{"formula": "In3PAsSb", "sg": "Imm2", "case": "(010) surface, 10.9 Å film", "xc": "r²SCAN", "calculated smallest direct gap [eV]": 0.830}
{"formula": "palladium", "xc": "GGA-PBE", "volume [Å³/atom]": 15.4, "experiment": "volume 14.71 Å³/atom (diffraction)"}
{"formula": "CaF2-type nickel disilicide", "case": "point defect Si(i)^{0}, 24-atom host supercell, Si-rich regime", "xc": "LAK", "remark": "doubtful: it includes the strain energy of another functional's geometry", "formation energy [eV]": 5.36}
{"formula": "ordered PbS0.8Se0.2(100)", "sg": "C2/m", "case": "film 6.2 angstroms in thickness", "xc": "GGA-PBE", "electron affinity [eV]": 3.94}
{"formula": "Cs3Mg3BrCl8", "sg": "Cm", "xc": "PBEsol+D3(BJ)", "formation energy [eV/atom]": -2.30}
{"formula": "HfZrN2I2", "sg": "R3m", "xc": "DFT-LDA", "remark": "doubtful: it includes the strain energy of another functional's geometry", "formation energy [eV/atom]": -2.04}
{"formula": "Ga3Al3AsP5", "sg": "Cm", "xc": "revPBE+D3(BJ)", "remark": "doubtful", "electron effective mass [m_e]": 0.37}
{"formula": "YAuGe(11-20)", "sg": "P63mc", "case": "film 8.8 angstroms in thickness", "xc": "GGA-PBEsol", "mean distance to the nearest neighbour [Å]": 2.665, "distance between the film's outermost nuclei [Å]": 6.977, "shortest distance between two atoms [Å]": 2.583}
{"formula": "HfZrS3Te", "sg": "Cm", "case": "sheet, 1 layer", "xc": "rVV10", "cleavage energy [J/m2]": 0.35}
{"formula": "theta-Al2O3", "sg": "C2/m", "case": "neutral O vacancy (site 3 of 3), 30-atom cell", "xc": "PBE0@PBE", "calculated widest gap near the Fermi level [eV]": 5.137, "calculated gap between filled and empty levels [eV]": 5.137, "experiment": "undoped Al2O3 (θ, C2/m): band gap 7.4 eV"}
{"formula": "MgBi", "sg": "P-6m2", "case": "biaxially strained by +1% in the (0001) plane", "xc": "GGA-PBE", "density of states within about 0.4 eV of the Fermi level [states/eV per atom]": 0.507}
{"formula": "ordered MgTe0.25Se0.75(11-20)", "sg": "R3m", "case": "film 6.5 angstroms in thickness", "xc": "GGA-PBE", "surface energy [J/m2]": 0.40}
{"formula": "ordered InSe0.75S0.25", "sg": "C2/m", "xc": "r2SCAN+D3(BJ)", "electron effective mass [m_e]": 0.13}
{"formula": "niobium tetratelluride", "sg": "P4/mcc", "xc": "DFT-LDA", "formation energy [eV/atom]": -0.34}
{"formula": "ordered Sn0.5Si0.5O2", "sg": "P21", "xc": "PW91", "remark": "doubtful: it includes the strain energy of another functional's geometry", "formation energy [eV/atom]": -2.04}
{"formula": "V2SnGeH2", "sg": "Pmm2", "xc": "GGA-PBE", "volume [Å³/atom]": 11.8}
{"formula": "MnTiSe3", "sg": "P1", "case": "neutral Ti vacancy, 30-atom cell", "xc": "rVV10", "density of states within about 0.4 eV of the Fermi level [states/eV per atom]": 0.523, "spin polarisation near the Fermi level [%]": -3.03, "net spin moment of the cell [μB]": 0.726, "largest spin moment on one atom [μB]": 3.601}
{"formula": "La5Pb3Cl", "sg": "P63/mcm", "case": "point defect Si(Pb), 1/12 substitution", "xc": "GGA-PBE", "calculated gap between filled and empty levels [eV]": 0.000}
{"formula": "BC8 silicon(110)", "case": "14.1 Å thick hydrogen-passivated film", "xc": "GGA-PBE", "distance between the film's outermost nuclei other than H [Å]": 13.88, "shortest distance between two atoms other than H [Å]": 2.317}
{"formula": "MnCoPdNi(110)", "sg": "Pmm2", "case": "film 6.5 angstroms in thickness", "xc": "GGA-PBE", "surface energy [J/m2]": 1.60}
{"formula": "Si2CGe", "sg": "Pmm2", "case": "P substituting for Si (next to 4 Ge), 6.25% P", "xc": "GGA-PBEsol", "lattice constant a [Å]": 3.411, "lattice constant b [Å]": 7.094, "lattice constant c [Å]": 9.867, "mean distance from the doped site to its 4 nearest neighbours [Å]": 2.306, "change in volume per atom [%]": -0.344}
{"formula": "2H-niobium disulfide", "sg": "P63/mmc", "xc": "DFT-LDA", "density of states within about 0.2 eV of the Fermi level [states/eV per atom]": 0.869}
{"formula": "MnSi2O5", "sg": "C2/c", "case": "Ga substituting for Si (4-fold site), 1 in 8", "xc": "GGA-PBEsol", "net spin moment of the cell [μB]": 19, "largest spin moment on one atom [μB]": 3.885}
{"formula": "KInS2(110)", "sg": "I-42d", "case": "film 5.1 angstroms in thickness", "xc": "GGA-PBEsol", "surface energy [J/m2]": 0.20}
{"formula": "wurtzite indium antimonide(11-20)", "sg": "P63mc", "case": "film 6.9 angstroms in thickness", "xc": "HSE03", "ionization potential [eV]": 5.21, "experiment": "InSb (F-43m): ionisation energy 4.77 eV (photothreshold)"}
{"formula": "cesium chloride", "case": "slab cut parallel to the (110) plane, ca. 14 Å thick, outermost chlorine exchanged for iodine", "xc": "GGA-PBE", "electron affinity [eV]": 1.84}
{"formula": "Bi2Sb2Se3Te3", "sg": "Cm", "xc": "r2SCAN+D3(BJ)", "lattice constant a [Å]": 7.293, "lattice constant b [Å]": 4.210, "lattice constant c [Å]": 20.25}
{"formula": "cesium dichloroiodide(11-20)", "sg": "R-3m", "case": "film 15.0 angstroms in thickness", "xc": "GGA-PBEsol", "remark": "doubtful: it includes the strain energy of another functional's geometry", "surface energy [J/m2]": 0.06}
{"formula": "Ag", "sg": "Fm-3m", "case": "Mg substituting for Ag, 1 in 27", "xc": "GGA-PBE", "remark": "doubtful: it includes the strain energy of another functional's geometry", "substitution energy [eV]": -0.62}
{"formula": "rhombohedral LaAlO3", "sg": "R-3c", "case": "(11-20) surface, 8.0 Å film", "xc": "PBE+D3", "electron affinity [eV]": 2.43}
{"formula": "ordered AlAs0.5Sb0.5", "sg": "R3m", "case": "point defect V(Sb)^{0}, 28-site supercell", "xc": "revTPSS", "remark": "doubtful", "net spin moment of the cell [μB]": 0.912}
{"formula": "VNbS4(100)", "sg": "Cmmm", "case": "film 8.2 angstroms in thickness", "xc": "SevenNet-0 (machine-learned potential)", "surface energy [J/m2]": 0.10}